crystal & space group & system & expt. & functional & result \\
\hline
Sb & Fm-3m & - & a = 4.61 Å (diffraction); Sb (hexagonal, R-3m): density = 6.684 g/cm³ (298 K) & r²SCAN & density ρ 7.444 g/cm³; mean nearest-neighbour distance 3.374 angstrom; a-axis lattice constant 4.772 angstrom; average of the 12 shortest interatomic distances from the Sb site 3.374 angstrom \\
CdNi$_3$ & I4/mmm & - & - & GGA-PBEsol & density ρ 9.668 g/cm³; mean nearest-neighbour distance 2.591 angstrom; a-axis lattice constant 3.683 angstrom; c-axis length 14.61 angstrom; average of the 12 shortest interatomic distances from the Cd site 2.597 angstrom \\
H8Co3P2O12 & P21/c & - & - & HSE06 & density ρ 3.316 g/cm³; mean nearest-neighbour distance 1.332 angstrom; a-axis lattice constant 9.191 angstrom; lattice constant b 4.630 angstrom; c-axis length 10.50 angstrom; lattice angle β of the conventional cell 100.5 degrees \\
SnFeCu$_2$S$_4$ & Fmm2 & - & SnFeCu2S4 (stannite, I-42m): density = 4.5 g/cm³ & GGA-PBEsol & density ρ 4.692 g/cm³; mean nearest-neighbour distance 2.279 angstrom; a-axis lattice constant 7.603 angstrom; lattice constant b 7.613 angstrom; c-axis length 10.52 angstrom; average of the 4 shortest interatomic distances from the Cu site 2.271 angstrom \\
CO$_2$ & Fm-3m & at 6 GPa & CO2 (cubic, Pa-3) at ambient pressure: density = 1.56 g/cm³ (194 K) & r²SCAN+rVV10 & density ρ 3.418 g/cm³; mean nearest-neighbour distance 1.908 angstrom; smallest separation between any carbon atom and another atom 1.908 angstrom \\
AgSmGe & Cmc2$_1$ & - & - & GGA-PBEsol & density ρ 8.344 g/cm³; mean nearest-neighbour distance 2.776 angstrom; a-axis lattice constant 4.489 angstrom; lattice constant b 7.797 angstrom; c-axis length 7.525 angstrom; average of the 3 shortest interatomic distances from the Ag site 2.617 angstrom \\
MgCrCl6 & R-3 & - & - & GGA-PBEsol & density ρ 2.905 g/cm³; mean nearest-neighbour distance 2.305 angstrom; a-axis lattice constant 5.967 angstrom; c-axis length 16.07 angstrom; average of the 2 shortest interatomic distances from the Cl site 2.388 angstrom \\
C$_6$H$_4$F$_4$Br$_2$Bi$_2$ & P-1 & - & - & HSE06+D3 & density ρ 3.584 g/cm³; mean nearest-neighbour distance 1.385 angstrom; a-axis lattice constant 6.260 angstrom; lattice constant b 7.009 angstrom; c-axis length 9.068 angstrom; average of the 2 shortest interatomic distances from the Bi site 2.151 angstrom \\
GaAuBa & Pnma & - & - & r²SCAN & density ρ 8.640 g/cm³; mean nearest-neighbour distance 2.896 angstrom; a-axis lattice constant 7.932 angstrom; lattice constant b 5.029 angstrom; c-axis length 7.787 angstrom; average of the 16 shortest interatomic distances from the Ba site 3.608 angstrom \\
C$_4$Se$_6$ & P2$_1$/c & - & - & rVV10 & density ρ 3.879 g/cm³; mean nearest-neighbour distance 1.768 angstrom; a-axis lattice constant 6.385 angstrom; lattice constant b 6.691 angstrom; c-axis length 10.81 angstrom; lattice angle β of the conventional cell 104.8 degrees \\
Ta$_8$V & I4/mmm & - & - & r²SCAN & density ρ 15.73 g/cm³; mean nearest-neighbour distance 2.802 angstrom; a-axis lattice constant 9.828 angstrom; c-axis length 3.275 angstrom; average of the 8 shortest interatomic distances from the Ta site 2.844 angstrom \\
ZnSn$_2$Pb$_3$Te$_6$ & C2/m & - & - & r²SCAN & density ρ 7.238 g/cm³; mean nearest-neighbour distance 3.036 angstrom; a-axis lattice constant 19.57 angstrom; lattice constant b 4.526 angstrom; c-axis length 9.065 angstrom; lattice angle β of the conventional cell 105.0 degrees \\
Ga$_2$Cu$_6$Ca & P4/mmm & - & - & r²SCAN & density ρ 6.984 g/cm³; mean nearest-neighbour distance 2.521 angstrom; a-axis lattice constant 4.101 angstrom; c-axis length 7.929 angstrom; average of the 6 shortest interatomic distances from the Ga site 2.493 angstrom \\
Ni$_3$RuCu$_3$Mo & Cm & - & - & r²SCAN & density ρ 9.762 g/cm³; mean nearest-neighbour distance 2.492 angstrom; a-axis lattice constant 8.997 angstrom; lattice constant b 5.148 angstrom; c-axis length 8.282 angstrom; lattice angle β of the conventional cell 90.53 degrees \\
RhLa$_2$CaO$_6$ & R-3 & - & - & GGA-PBEsol & density ρ 6.422 g/cm³; mean nearest-neighbour distance 2.088 angstrom; a-axis lattice constant 5.868 angstrom; c-axis length 13.44 angstrom; average of the 6 shortest interatomic distances from the Rh site 1.986 angstrom \\
BiLiBa & P6$_3$/mmc & - & a = 4.992 Å (single crystal, 200 K, single-crystal X-ray diffraction) & GGA-PBEsol & density ρ 6.090 g/cm³; mean nearest-neighbour distance 3.129 angstrom; a-axis lattice constant 4.972 angstrom; c-axis length 8.998 angstrom; average of the 3 shortest interatomic distances from the Li site 2.870 angstrom \\
In4PSb3 & I222 & - & - & GGA-PBEsol & density ρ 7.076 g/cm³; mean nearest-neighbour distance 2.808 angstrom; a-axis lattice constant 3.169 angstrom; lattice constant b 7.995 angstrom; c-axis length 15.85 angstrom; average of the 6 shortest interatomic distances from the P site 2.864 angstrom \\
MgCu$_2$GeTe$_4$ & I-4 & - & - & r²SCAN & density ρ 5.359 g/cm³; mean nearest-neighbour distance 2.605 angstrom; a-axis lattice constant 6.101 angstrom; c-axis length 12.23 angstrom; average of the 4 shortest interatomic distances from the Mg site 2.767 angstrom \\
CoFeCu$_8$ & Cmmm & - & - & r²SCAN & density ρ 9.012 g/cm³; mean nearest-neighbour distance 2.507 angstrom; a-axis lattice constant 3.575 angstrom; lattice constant b 18.27 angstrom; c-axis length 3.517 angstrom; average of the 12 shortest interatomic distances from the Cu site 2.530 angstrom \\
HgMgCa$_2$Sb$_4$ & I-4m2 & - & - & r²SCAN & density ρ 5.954 g/cm³; mean nearest-neighbour distance 3.070 angstrom; a-axis lattice constant 4.404 angstrom; c-axis length 22.78 angstrom; first-shell ⟨d⟩ at the Sb site 3.124 angstrom \\
SnPd$_6$Hf & P4/mmm & - & - & GGA-PBEsol & density ρ 12.45 g/cm³; mean nearest-neighbour distance 2.787 angstrom; a-axis lattice constant 3.965 angstrom; c-axis length 7.935 angstrom; average of the 12 shortest interatomic distances from the Pd site 2.804 angstrom \\
Ga$_2$Al$_2$ScN$_5$ & I-4m2 & Imm2 order with 0% unlike pairs & - & HSE06 & density ρ 4.436 g/cm³; mean nearest-neighbour distance 1.937 angstrom \\
CaRhAs & P42/mmc & - & - & r²SCAN & density ρ 4.811 g/cm³; mean nearest-neighbour distance 2.484 angstrom; a-axis lattice constant 4.539 angstrom; c-axis length 7.302 angstrom; average of the 2 shortest interatomic distances from the As site 2.269 angstrom \\
Al$_4$NiTi & P2/c & - & - & r²SCAN & density ρ 4.091 g/cm³; mean nearest-neighbour distance 2.601 angstrom \\
Ba2Pd3O5 & Cmmm & - & - & GGA-PBEsol & density ρ 7.181 g/cm³; mean nearest-neighbour distance 2.161 angstrom; a-axis lattice constant 4.035 angstrom; lattice constant b 20.63 angstrom; c-axis length 3.745 angstrom; average of the 4 shortest interatomic distances from the Pd site 2.021 angstrom \\
Ga2P2Se3Te3 & P2/m & - & - & r²SCAN+D3(BJ) & density ρ 5.793 g/cm³; mean nearest-neighbour distance 2.619 angstrom; a-axis lattice constant 6.552 angstrom; lattice constant b 3.837 angstrom; c-axis length 9.639 angstrom; lattice angle β of the conventional cell 103.7 degrees \\
SnSc$_4$Se$_3$ & Cmmm & - & - & r²SCAN & density ρ 5.120 g/cm³; mean nearest-neighbour distance 2.773 angstrom; a-axis lattice constant 7.924 angstrom; lattice constant b 11.17 angstrom; c-axis length 3.923 angstrom; average of the 6 shortest interatomic distances from the Sn site 2.823 angstrom \\
In$_4$MgSb$_4$S & R3m & - & - & r²SCAN & density ρ 5.045 g/cm³; mean nearest-neighbour distance 2.736 angstrom; a-axis lattice constant 4.547 angstrom; c-axis length 55.29 angstrom; average of the 4 shortest interatomic distances from the Mg site 2.722 angstrom \\
GePb$_6$C$_6$Sn & R3m & - & - & r²SCAN & density ρ 8.826 g/cm³; mean nearest-neighbour distance 2.294 angstrom; a-axis lattice constant 3.668 angstrom; c-axis length 72.98 angstrom; first-shell ⟨d⟩ at the Pb site 2.282 angstrom \\
MgPbSn$_{2}$Te$_{4}$ & Imma, orthorhombic & Imma ordering, 46% unlike pairs & - & r²SCAN & density ρ 6.419 g/cm³; mean nearest-neighbour distance 3.114 angstrom; a-axis lattice constant 8.947 angstrom; lattice constant b 8.959 angstrom; c-axis length 12.64 angstrom \\
Ti3Mo5 & Imm2 & - & - & r²SCAN & density ρ 8.217 g/cm³; mean nearest-neighbour distance 2.661 angstrom; a-axis lattice constant 3.155 angstrom; lattice constant b 4.503 angstrom; c-axis length 17.73 angstrom; average of the 14 shortest interatomic distances from the Ti site 2.922 angstrom \\
Co$_3$NbGe$_2$ & P6$_3$/mmc & - & - & r²SCAN & density ρ 9.173 g/cm³; mean nearest-neighbour distance 2.414 angstrom; a-axis lattice constant 3.973 angstrom; c-axis length 10.99 angstrom; first-shell ⟨d⟩ at the Co site 2.584 angstrom \\